First-principles data

compound; space group; case; method; remark; result; experimental value
TlCuSe; P4/nmm; -; r²SCAN+rVV10; -; "elastic stiffness c44 5.34 GPa; Poisson's ratio (Hill) 0.394"; -
Ru2HfGe2; I4/mmm; -; r²SCAN; -; E_form -0.41 eV/atom; -
LiAg2Cl3; Cmcm; -; HSE06; -; calculated band gap 2.63 eV; -
NiAsO2; P1; AFM, alternating (110) planes; HSE06; -; net magnetization 0.00 Bohr magnetons per atom; -
Sc4IrAg2Zn; R-3m; external pressure of 8 GPa; LDA; -; calculated band gap 0.00 eV; -
RbCeS2; R-3m; -; PBEsol; -; "length of lattice vector a 4.163 Å; length of lattice vector c 22.68 Å; volumetric mass density 4.240 g/cm³; average nearest-neighbor distance 2.951 Å; minimum distance from S to its nearest neighbors 2.829 Å; longest S–neighbour distance in the first coordination sphere 2.829 Å"; a = 4.246, c = 22.8 Å (α-NaFeO2 type, X-ray diffraction)
Ge2Sn2SeTe3; C2/m; -; MACE-MPA-0 (machine-learned potential); -; bulk modulus 41 GPa; -
TiAu2Ga; P4/mmm; -; r²SCAN-L; doubtful: it includes the strain energy of another functional's geometry; E_form -0.24 eV/atom; -
LaNiO3; Imma; (001) plane strained biaxially by -4.5%; PET-OMat-S (machine-learned potential); -; "E_strain 40.81 meV/atom; mean in-plane normal stress in the tension-positive convention -13.41 GPa"; -
VCrMo2C2N2; P-3m1; -; PBEsol; -; cell volume per atom 9.1 Å^3/atom; -
Sc2YS; R-3m; -; PBEsol; -; "elastic stiffness c13 31.56 GPa; elastic stiffness c33 131.5 GPa; elastic stiffness c44 18.45 GPa; Poisson's ratio (Hill) 0.301; longitudinal sound speed in the polycrystalline material 5.059 km s⁻¹; aggregate shear-wave velocity V_S 2.699 km s⁻¹"; -
AlB2-type CrB2; P6/mmm; -; r²SCAN; -; "density of states N(E) averaged over approximately E_F ± 0.2 eV 0.392 states/eV per atom; average v_F 3.288 10⁵ m/s; spin polarization around the Fermi energy 68.64 %; maximum local spin moment 2.061 Bohr magnetons"; ordered moment = 0.5 μB (hexagonal C32 (AlB2-type), single crystal, for Cr, neutron scattering)
WRu4; I4/m; on the lattice of WAl4; MACE-MPA-0 (machine-learned potential); -; "elastic stiffness c44 177.3 GPa; Poisson's ratio (Hill) 0.319; longitudinal sound speed in the polycrystalline material 5.778 km s⁻¹; aggregate shear-wave velocity V_S 2.977 km s⁻¹; Debye temperature from elastic wave velocities 406.1 K"; -
KScIn2Br6; R3; -; PBEsol; doubtful; effective mass of electrons 2.66 mₑ; -
V4Rh4As3P; Pm; -; HSE06; -; calculated band gap 0.00 eV; -
WMoSSe3; P2_1/m; external pressure of 1.5 GPa; rev-vdW-DF2; -; calculated smallest valence-to-conduction band gap at the same k-point 1.148 eV; -